DFT results

| crystal | symmetry | case | method | remark | result | measured |
|---|---|---|---|---|---|---|
| zincblende magnesium selenide | - | - | r²SCAN | - | calculated widest gap in the density of states around E_F 3.345 eV; calculated gap between the highest occupied and lowest unoccupied levels 3.345 eV | band gap = 4.05 eV (zinc blende, 300 K) |
| tetragonal HfZrGe₂O₈ | I4̄, No. 82 | neutral germanium vacancy (site 1 of 2), 24-atom host supercell | HSE06@PBE | - | calculated widest gap in the density of states around E_F 3.336 eV; calculated gap between the highest occupied and lowest unoccupied levels 1.958 eV; total magnetization of the cell 4 μ_B; maximum site-projected spin moment 0.428 μ_B | - |
| tetragonal ordered RbCl₀.₅I₀.₅ | P4/mmm, No. 123 | selenium at the chlorine position, 1 in every 8 substituted | HSE06@PBE | - | calculated widest gap in the density of states around E_F 2.820 eV; calculated gap between the highest occupied and lowest unoccupied levels 1.608 eV; total magnetization of the cell 1 μ_B; maximum site-projected spin moment 0.312 μ_B | - |
| trigonal ordered Mg₀.₅Zn₀.₅O | P3m1, No. 156 | - | rSCAN | - | calculated widest gap in the density of states around E_F 2.215 eV; calculated gap between the highest occupied and lowest unoccupied levels 2.215 eV | Mg0.5Zn0.5O (alloy): band gap = 4.5 eV (film, metastable solid solution) |
| orthorhombic potassium iodide (KI) | Immm, No. 71 | sulfur at the iodine position, -2.25% biaxial strain in the (110) plane, 1/16 doping | r²SCAN0 | doubtful | calculated widest gap in the density of states around E_F 3.146 eV | undoped KI (Fm-3m): band gap = 6.17 eV |
| monoclinic GeSiN₂O | Cm, No. 8 | neutral oxygen vacancy (next to 2 Ge), 30-atom host supercell | HSE06@PBE | - | calculated widest gap in the density of states around E_F 4.237 eV; calculated gap between the highest occupied and lowest unoccupied levels 4.237 eV | - |
| monoclinic PbCd₂Zn₃Se₆ | Cm, No. 8 | - | HSE06 | - | calculated widest gap in the density of states around E_F 2.262 eV; calculated gap between the highest occupied and lowest unoccupied levels 2.262 eV | - |
| CdZnSeTe | P3m1 | - | PBE0 | - | calculated widest gap in the density of states around E_F 2.547 eV; calculated gap between the highest occupied and lowest unoccupied levels 2.547 eV | - |
| trigonal ordered Si₀.₅Ge₀.₅ | P3m1, No. 156 | - | GGA-PBE | - | calculated widest gap in the density of states around E_F 0.342 eV; calculated gap between the highest occupied and lowest unoccupied levels 0.342 eV | Si0.5Ge0.5 (alloy, amorphous): optical gap = 1.45 eV (film, hydrogenated a-Si,Ge:H, about 50 at.% Ge, glow discharge, Tauc plot) |
| triclinic lanthanum yttrium oxide (LaYO₃) | P1, No. 1 | neutral oxygen vacancy (site 7 of 9), 30-atom host supercell | HSE06@PBE | - | calculated widest gap in the density of states around E_F 3.659 eV; calculated gap between the highest occupied and lowest unoccupied levels 1.284 eV | - |
| tetragonal ordered Sc₀.₇₅In₀.₂₅N | I4/mmm, No. 139 | - | PBE0 | - | calculated widest gap in the density of states around E_F 2.332 eV; calculated gap between the highest occupied and lowest unoccupied levels 2.332 eV | - |
| tetragonal cadmium thioaluminate (CdAl₂S₄) | I4̄, No. 82 | gallium at the aluminum position (site 1 of 2), 1 in every 10 substituted | PBE0@PBE | - | calculated widest gap in the density of states around E_F 4.811 eV; calculated gap between the highest occupied and lowest unoccupied levels 4.811 eV | CdAl2S4 (I-4): optical gap = 3.94 eV (assuming a direct transition, at 85 K, from optical transmittance and reflectance, on a single crystal) |
| hexagonal InAlS₃ | P6₃/mmc, No. 194 | - | GGA-PBEsol | - | calculated widest gap in the density of states around E_F 1.095 eV; calculated gap between the highest occupied and lowest unoccupied levels 1.095 eV | - |
| gallium phosphide (GaP) | - | lead at the gallium position, 1 in every 16 substituted | GGA-PBE | - | calculated widest gap in the density of states around E_F 0.752 eV; calculated gap between the highest occupied and lowest unoccupied levels 0.000 eV | undoped GaP (zinc blende, F-43m): band gap = 2.26 eV (indirect) |
| beta-germanium nitride | P6₃/m, No. 176 | - | vdW-DF-cx | - | calculated widest gap in the density of states around E_F 2.014 eV; calculated gap between the highest occupied and lowest unoccupied levels 2.014 eV | - |
| rhombohedral ordered Cd₀.₅Zn₀.₅Te | R3m, No. 160 | - | PBE+D3(BJ) | - | calculated widest gap in the density of states around E_F 0.664 eV; calculated gap between the highest occupied and lowest unoccupied levels 0.664 eV | - |
| trigonal CdHgZnS₃ | P3m1, No. 156 | neutral sulfur vacancy (next to 3 Cd and 1 Hg), biaxially strained by +2% in the (0001) plane (ordered-cell indices), supercell of 24 atoms | HSE06@PBE | - | calculated widest gap in the density of states around E_F 1.916 eV; calculated gap between the highest occupied and lowest unoccupied levels 1.916 eV | - |
| cubic KNaSe | F4̄3m, No. 216 | strontium at the potassium position, 25% Sr substitution | SCAN | - | calculated widest gap in the density of states around E_F 1.892 eV; calculated gap between the highest occupied and lowest unoccupied levels 0.000 eV | - |
| orthorhombic LiP₅ | Pna2₁, No. 33 | - | HSE06 | - | calculated widest gap in the density of states around E_F 2.045 eV; calculated gap between the highest occupied and lowest unoccupied levels 2.045 eV | - |
| GeBiSbTe4 | - | neutral Ge-on-Te antisite (next to 3 Bi and 3 Sb) in a sheet, 28-atom cell | BLYP | - | calculated widest gap in the density of states around E_F 0.489 eV; calculated gap between the highest occupied and lowest unoccupied levels 0.000 eV | - |
| tetragonal ordered Hf₀.₂₅Zr₀.₇₅O₂ | I4̄2m, No. 121 | neutral zirconium vacancy (site 1 of 2), 24-atom host supercell | GGA-PBEsol | - | calculated widest gap in the density of states around E_F 3.685 eV; calculated gap between the highest occupied and lowest unoccupied levels 0.000 eV | - |
| magnesite (MgCO3) | R-3c | neutral Mg vacancy, 40-atom cell | GGA-PBEsol | - | calculated widest gap in the density of states around E_F 5.026 eV; calculated gap between the highest occupied and lowest unoccupied levels 0.000 eV | - |
| orthorhombic ordered Ga₀.₅Al₀.₅N | C222, No. 21 | mercury at the aluminum position, biaxial ε_∥ = -1.5% in (110) ({100} in cubic indices), 1/8 substitution | PW91 | doubtful: the moment doesn't fit the electron count, so bands are partly filled on this k-mesh | calculated widest gap in the density of states around E_F 1.992 eV; calculated gap between the highest occupied and lowest unoccupied levels 0.000 eV | - |
| InGaAl2N4 | Pmm2 | - | r²SCAN | - | calculated widest gap in the density of states around E_F 2.207 eV; calculated gap between the highest occupied and lowest unoccupied levels 2.207 eV | - |